Calculated properties

At the PBE+rVV10L level, Ba$_2$ZrPbO$_6$ (Fm-3m, cubic) shows a conduction-band effective mass of 0.37 m_0.
According to DFT (PBE), ordered PbS<sub>0.25</sub>Se<sub>0.25</sub>Te<sub>0.5</sub> (Pmm2) (+1.6% isotropic strain within the (010) plane) has a conduction-band effective mass of 0.14 m_0.
According to GLLB-SC, Cd3ZnTe2Se2 (Amm2) (-2.4% uniaxial strain along [001]) has a conduction-band effective mass of 0.09 m_0.
At the AM05 level, NaLaTi2O6 (Amm2) shows a conduction-band effective mass of 0.86 m_0.
At the r2SCAN meta-GGA level, ordered Hf$_{0.5}$Zr$_{0.5}$O$_2$ (Pc, monoclinic) (P = 4.5 GPa) shows a conduction-band effective mass of 1.41 m_0.
At the DFT (PBE) level, MgZnSn$_2$O$_6$ (R3, rhombohedral) (ε$_{biax}$ = +3% in the (11-20) plane) shows a conduction-band effective mass of 0.22 m_0.
At the DFT (PBE) level, ordered Mg$_{0.6}$Zn$_{0.4}$O (R-3m, rhombohedral) (-4.5% biaxial strain parallel to (0001), zero out-of-plane strain) shows a conduction-band effective mass of 0.35 m_0.
According to DFT (PBEsol), Ba$_2$H$_3$NO$_6$ (P-62m, hexagonal) (uniaxially strained by +1% along [0001]) has a conduction-band effective mass of 3.46 m_0.
According to DFT-LDA, Al10P8SbAs (Pm) (remark: doubtful) has a conduction-band effective mass of 0.32 m_0.
At the r2SCAN meta-GGA level, Ga$_3$AlB$_2$N$_6$ (Cm, monoclinic) (P = 2.5 GPa) shows a conduction-band effective mass of 0.31 m_0.
At the DFT (PBEsol) level, ordered Na$_{0.25}$Li$_{0.75}$H (Pmmm, orthorhombic) (ε$_{biax}$ = +1.5% in the (100) plane) shows a conduction-band effective mass of 0.36 m_0.
At the DFT (PBEsol) level, K3ScF6 (Fm-3m) (on the lattice of K3FeF6) shows a conduction-band effective mass of 0.57 m_0.
According to DFT (PBEsol), cubic PbTiO$_3$ (Pm-3m, cubic) (remark: doubtful) has a conduction-band effective mass of 0.64 m_0.
In experiments on RbI (Fm-3m), the electron mass is 0.365 mₑ (the bare band mass, the polaron's being 0.72). According to DFT (PBE), rock-salt RbI (Fm-3m) has a conduction-band effective mass of 0.35 m_0.
According to DFT-LDA, Hf2GeSiO8 (I-4) has a conduction-band effective mass of 1.22 m_0.
According to DFT (PBEsol), cubic perovskite PbSnO$_3$ has a conduction-band effective mass of 0.24 m_0.
At the r2SCAN meta-GGA level, Cu$_2$InAlSe$_4$ (P-3m1, trigonal) shows a conduction-band effective mass of 0.32 m_0.
At the r²SCAN+rVV10 level, LiSbO$_2$ (P3m1, trigonal) (P = 1 GPa) (remark: doubtful: it relaxed to a cell whose proportions differ from the given one's by over 8%) shows a conduction-band effective mass of 0.89 m_0.
According to DFT (PBE), ordered Sn$_{0.5}$Si$_{0.5}$C (P-4m2, tetragonal) (uniaxially strained by +0.8% along [100]) has a conduction-band effective mass of 0.31 m_0.
At the DFT (PBEsol) level, Pb$_2$ZrSnO$_6$ (P4mm, tetragonal) shows a conduction-band effective mass of 0.34 m_0.
According to rev-vdW-DF2, ScYAl$_4$N$_6$ (Cm, monoclinic) has a conduction-band effective mass of 0.80 m_0.
At the mBJ level, HfGeO$_4$ (P-4m2, tetragonal) shows a conduction-band effective mass of 0.36 m_0.
At the DFT (PBEsol) level, BaPbS$_2$ (R-3m, rhombohedral) (uniaxially strained by -1% along [11-20]) shows a conduction-band effective mass of 0.26 m_0.
At the DFT (PBEsol) level, PbPN$_3$ (Amm2, orthorhombic) shows a conduction-band effective mass of 0.27 m_0.